[DFT (r2SCAN)] chalcopyrite copper indium selenide, biaxially strained by -0.75% in the (001) plane: energy difference ΔE with respect to the unstrained lattice = 0.568 meV per atom, average in-plane stress (tensile positive) = -0.499 GPa
[DFT (PBEsol)] RuNbO4 in Cmmm, +2% biaxial strain in the (001) plane: longest Nb bond length in the first coordination shell = 2.010 Å, strain along the (001) plane normal = -2.949 %
[DFT (PBEsol)] pyrochlore cadmium pyrotantalate, biaxially strained by -3% in the (001) plane: crystallographic density Dx = 8.569 g/cm³, average nearest-neighbour interatomic distance = 2.025 Å, minimum first-shell distance around O = 1.935 Å, longest O bond length in the first coordination shell = 2.225 Å, strain along the (001) plane normal = 2.531 %
[PET-OMAD-S+D3(BJ) (machine-learned potential)] GaAl2As3 in Imm2, at 4.5 GPa: volume = 21.0 Å^3/atom
[EAM (force field)] Al5Ni2 in R-3m, rhombohedral, biaxially strained by -0.8% in the (0001) plane: energy difference ΔE with respect to the unstrained lattice = 1.223 meV per atom, average in-plane stress (tensile positive) = -1.826 GPa
[DFT (PBEsol)] Cd2N4WZn in Pc, monoclinic, biaxially strained by +1.5% in the (001) plane: volume = 14.2 Å^3/atom
[DFT (PBE)] In2GeSiO7 in Cm: volume = 12.9 Å^3/atom
[DFT (PBE)] In3Pb in Cmmm, on the lattice of In3Ga: mean density of states in a window of roughly ±0.2 eV centred on EF = 0.414 states/eV per atom, average vF = 11.48 10⁵ m/s
[DFT (PBE)] MnFe4SiP2 in I4/mcm: a-axis length = 5.975 Å, unit-cell parameter c = 10.14 Å
[optB88-vdW] boron monophosphide in P63/mmc, hexagonal: G_Hill = 48.17 GPa, E_VRH = 118.9 GPa, elastic tensor component C11 = 390.8 GPa, elastic tensor component C12 = 111.0 GPa, elastic tensor component C13 = -1.64 GPa, elastic tensor component C33 = 39.35 GPa [lab value: BP (F-43m): shear modulus = 136 GPa, Young's modulus = 362 GPa (polycrystal, nanoindentation)]
[B3LYP] ordered Ge0.5Si0.5O2 in F-43m, cubic, under 1.5 GPa: calculated minimum direct energy gap = 6.551 eV
[MACE-MPA-0 (machine-learned potential)] MnO8Pt3 in C2/m, monoclinic, biaxially strained by -1.5% in the (001) plane: volume = 11.0 Å^3/atom
[DFT (LDA)] HNi2 in R-3m, rhombohedral, -1% strain applied along the [0001] axis: magnetization M = 0.12 μB/atom
[MEAM (force field)] CoPd in Pm, +4.5% shear strain between [001] and [010]: energy difference ΔE with respect to the unstrained lattice = 6.344 meV per atom, shear stress τ = 3.460 GPa
[DFT (PBEsol)] BC2N in Pmm2, orthorhombic: calculated band-gap energy = 1.53 eV [lab value: BC2N (phase not stated): band gap = 2.1 eV (indirect, high-resolution EELS)]
[PBE0+D4] AlN in F-43m: calculated band-gap energy = 5.26 eV [lab value: band gap = 5.34 eV (zincblende)]
[RPBE] Cu4LaPd in R3m, rhombohedral, under 9 GPa: mean density of states in a window of roughly ±0.2 eV centred on EF = 0.474 states/eV per atom
[DFT (LDA)] Ge2Pd3PtSi2 in Pm, monoclinic, under 2 GPa: mean density of states in a window of roughly ±0.2 eV centred on EF = 0.245 states/eV per atom
[DFT (PBEsol)] ordered W0.5Mo0.5O3 in P4cc, tetragonal, biaxially strained by -0.8% in the (001) plane: a-axis length = 5.158 Å, unit-cell parameter c = 7.999 Å, crystallographic density Dx = 5.864 g/cm³, average nearest-neighbour interatomic distance = 1.809 Å, minimum first-shell distance around W = 1.748 Å, longest W bond length in the first coordination shell = 1.894 Å
[HSEsol] Ba2O6TiZr in P4/mmm, tetragonal: calculated minimum direct energy gap = 3.830 eV
[r2SCAN+D3(BJ)] Cs2PbHgBr6 in P4/mmm (remark: doubtful: it includes the strain energy of another functional's geometry): ΔHf = -1.49 eV/atom
[GFN1-xTB (tight binding)] ordered Sn0.875Si0.125 in P3m1, trigonal, biaxially strained by -1.5% in the (0001) plane: energy difference ΔE with respect to the unstrained lattice = 4.592 meV per atom, average in-plane stress (tensile positive) = -1.339 GPa
[DFT (PBEsol)] O6Pb2ScTa in Pmm2, orthorhombic, biaxially strained by -2% in the (001) plane: longest Pb bond length in the first coordination shell = 2.637 Å, strain along the (001) plane normal = 1.757 %
[PBE+D3] GaIn3Se2Te2, freestanding sheet, uniaxial strain εyy = -2%, y in-plane and ⊥ shortest lattice vector (remark: doubtful): harmonic average of the effective mass of holes over crystal directions = 0.245 m0